crystal & space group & case & lab value & functional & remark & result \\
\hline
AlInGa4P4As2 & Cm & - & - & PBEsol & - & shortest Al nearest-neighbour distance 2.392 Å; maximum distance from Al to its first-shell neighbors 2.437 Å \\
Cu2GaAlO4 & P-3m1 & +2.4% equibiaxial strain in (0001) & - & PBEsol & - & static dielectric constant κ 10 \\
tungsten mononitride & P63mc & - & - & r2SCAN & - & D(E) averaged from about 0.2 eV below to about 0.2 eV above E_F 0.655 states/eV per atom \\
tetragonal rutile tin dioxide & - & - & volume 11.91 Å³/atom (diffraction) & PBE & - & cell volume per atom 12 Å³/atom \\
SnSiSSe3 & - & sheet, on the lattice of SnGeSSe3 & - & HSE06 & - & theoretical lowest direct band-gap energy E_dir 1.344 eV \\
GeSi9 & Imm2 & - & - & PET-OMAD-S (machine-learned potential) & - & E_f 0.0 eV per atom \\
calcium oxide & - & +1% equibiaxial strain in (001) & unstrained CaO (Fm-3m): volume 13.91 Å³/atom (diffraction) & PBEsol+D4 & - & cell volume per atom 14 Å³/atom \\
CuAu-I GaAlAs2 & - & - & - & r2SCAN & - & cell volume per atom 23 Å³/atom \\
Pt2GaSb & Pmn21 & - & - & PET-MAD-S 1.6 (machine-learned potential) & - & E_f -0.5 eV per atom \\
Al2Cu & I4/mmm & at 12 GPa & Al2Cu (I4/mcm) at ambient pressure: volume 14.96 Å³/atom (diffraction) & PBEsol & - & cell volume per atom 13 Å³/atom \\
strontium disilicide & P4132 & - & - & PET-OMat-S (machine-learned potential) & - & lowest optical-branch frequency at the BZ center (negative for an imaginary mode) 80.20 cm^-1 \\
CoAgSb4 & P21/c & - & - & SCAN & - & theoretical band gap 0.0 eV \\
Fe6Co & C2/m & - & - & PBE & - & E_f 0.0 eV per atom \\
VSe & Cmcm & +2.25% shear strain between [010] and [001] & - & PBEsol & - & total magnetic moment per atom 0.0 μB/atom \\
boron nitride & P-6m2 & - & - & rev-vdW-DF2 & doubtful & harmonic mean of the directional hole effective masses 0.922 mₑ \\
FeCoNi2 & Pmm2 & [001] axis strained by +1%, remaining dimensions unchanged & - & LDA & - & total magnetic moment per atom 1.4 μB/atom \\
Cu2InAlO4 & P-3m1 & +2% equibiaxial strain in (10-10) & - & PBEsol & - & theoretical band gap 0.5 eV \\
Ga2TeSe & P-6m2 & - & - & PET-MAD-S 1.6+D3(BJ) (machine-learned potential) & without LO-TO splitting & highest-frequency Γ mode without LO–TO splitting 304 cm^-1 \\
NaPb3 & Pm-3m & - & volume 29.13 Å³/atom (diffraction) & vdW-DF-cx & - & cell volume per atom 29 Å³/atom \\
SrAl2SnO6 & R32 & - & - & PBE & - & cell volume per atom 11 Å³/atom \\
Ga2AlN3 & P3m1 & +2.4% uniaxial strain along [0001] & Ga2AlN3 (alloy, P63mc): band gap 4.09 eV (film, photoluminescence peak) & PBE0@PBE & - & theoretical lowest direct band-gap energy E_dir 4.065 eV \\
La2NiAlO6 & P4/mmm & - & - & LDA & doubtful & maximum site-projected spin moment 0.177 μB \\
Cd2Zn2S3Se & P3m1 & - & - & RPBE & without LO-TO splitting & highest-frequency Γ mode without LO–TO splitting 311 cm^-1 \\
corundum-type In2O3 & R-3c & - & formation enthalpy -925.92 kJ/mol (α, 298 K) & PBE & doubtful: it includes the strain energy of another functional's geometry & E_f -1.5 eV per atom \\
SnSiO4 & Cmmm & - & - & GW (G₀W₀@LDA) & - & theoretical band gap 4.3 eV \\
wurtzite gallium arsenide & P63mc & under uniaxial strain of -2.4% in the [1-100] direction & unstrained GaAs (F-43m): volume 22.59 Å³/atom (diffraction) & Tersoff (force field) & - & cell volume per atom 22 Å³/atom \\
CdHgS2 & P3m1 & - & - & PW91 & - & bulk modulus K 64 GPa \\
molybdenum antimonide & Im-3m & - & - & PBE & - & theoretical band gap 0.0 eV \\
ZrVSiGe & Pmm2 & - & - & PW91 & - & theoretical band gap 0.0 eV \\
NbOBrI & - & atomically thin sheet, biaxially strained in plane by +1.5% & - & PBE & - & valence band maximum below the vacuum level 5.5 eV \\
CdMnTe2 & Pmn21 & - & - & MACE-MPA-0 (machine-learned potential) & not the ground state & cell volume per atom 35 Å³/atom \\
FeAl & Pm-3m & +2.4% biaxial strain in the (001) plane & - & r2SCAN & doubtful & lowest optical-branch frequency at the BZ center (negative for an imaginary mode) 332.6 cm^-1 \\